First-principles data

When Fe2P-type Pt2Ge (uniaxial [1-100] strain of +1.5%) is calculated with optB86b-vdW, the density of states within about 0.2 eV of the Fermi level is 0.222 states/eV per atom. When ordered SnS0.5Se1.5 in P-3m1 (at 0.5 GPa) is calculated with MACE-MPA-0+D3(BJ) (machine-learned potential), the volume is 24.4 Å³ per atom. We ran MACE-MPA-0+D3(BJ) (machine-learned potential) on FeOCl-type zirconium nitride bromide (ε_biax = -0.8% in the (001) plane) and found that its energy relative to the unstrained cell is 1.433 meV/atom and its mean in-plane stress, positive in tension is -1.372 GPa. We ran r2SCAN on Zn3S2Se in P3m1 (P3m1 ordering, 33% unlike pairs) and found that its calculated band gap is 2.16 eV. When BaTiO3 in Amm2 (at 2.5 GPa) is calculated with GW (G₀W₀@PBE), the calculated smallest direct gap is 3.736 eV. In the lab, BaTiO3 (tetragonal, P4mm) at ambient pressure shows a smallest direct gap of 3.13 eV (single crystal, 298 K, from k^2 extrapolation, optical absorption edge). We ran PBE on Na2NiCoAs2 in P-4m2 and found that its density of states within about 0.2 eV of the Fermi level is 0.666 states/eV per atom, its spin polarisation near the Fermi level is -1.06 % and its largest spin moment on one atom is 1.120 μB. We ran PET-OMat-S (machine-learned potential) on AgInAu2Sn in P3m1 (ε_biax = -1.2% in the (10-10) plane) and found that its volume is 22.7 Å³ per atom. We ran vdW-DF-cx on NiAs-type molybdenum mononitride and found that its density of states within about 0.2 eV of the Fermi level is 0.478 states/eV per atom and its mean Fermi velocity is 6.831 10⁵ m/s. When Cu4Zn4AsP3 in P-43m is calculated with PBE, the lowest optical phonon at the zone centre (negative if imaginary) is 15.20 cm⁻¹. We ran r2SCAN on cubic perovskite calcium metastannate in Pm-3m and found that its volume is 13.0 Å³ per atom. Experimentally, it has a volume of 10.97 Å³/atom (diffraction). When Hf2Nb2C3N in R3m is calculated with LDA, the formation energy is -1.11 eV per atom. When tiemannite (mercury(II) selenide) (ε_biax = -1.2% in the (001) plane) is calculated with PET-OMat-S (machine-learned potential), the volume is 30.6 Å³ per atom. As measured, unstrained HgSe (F-43m) has a volume of 28.15 Å³/atom (diffraction). We ran r2SCAN on CuO2 in Fd-3m and found that its net magnetic moment is 0.33 μB per atom. We ran SevenNet-l3i5 (machine-learned potential) on PbHfO2S in P4/mmm and found that its volume is 17.6 Å³ per atom. We ran PBEsol on CdMg4S3Se2 in R3m and found that its mean electron effective mass is 0.21 electron masses. We ran PET-OMAD-S+D3(BJ) (machine-learned potential) on corundum-type indium sesquioxide and found that its volume is 12.6 Å³ per atom. As measured, it has a volume of 12.61 Å³/atom (diffraction). When a two-dimensional structure of HgCl2 (mercury dichloride) is calculated with HSE06@PBE, the electron affinity is 4.83 eV. When MnP-type PdSn (ε_biax = +2% in the (100) plane) is calculated with PBEsol, the volume is 19.2 Å³ per atom. Experiment gives unstrained PdSn (Pnma) a volume of 18.74 Å³/atom (diffraction). When alpha-caesium chloride is calculated with PW91, the volume is 36.6 Å³ per atom. When it is measured, the volume is 35.04 Å³/atom (diffraction). When PrBiTe2Cl2 in P4mm is calculated with r2SCAN, the net magnetic moment is 0.33 μB per atom. We ran PBEsol on ordered ZnS0.6Se0.4 in I-4m2 and found that its bulk modulus is 73 GPa. We ran r2SCAN on a two-dimensional structure of ordered GaTe0.5Se0.5 and found that its mean distance to the nearest neighbour is 2.504 Å, its height between the outermost atoms is 4.844 Å, its lattice constant a is 3.933 Å and its mean distance from the Ga site to its 4 nearest neighbours is 2.538 Å. When SbGaSe2Te in C2/m (+2% biaxial strain in the (100) plane) is calculated with r2SCAN+D3(BJ), the longest distance from Se to its first shell of neighbours is 2.828 Å and the strain normal to the (100) plane is -2.135 %. We ran optB88-vdW on PdTeSe in P3m1 and found that its volume is 23.4 Å³ per atom.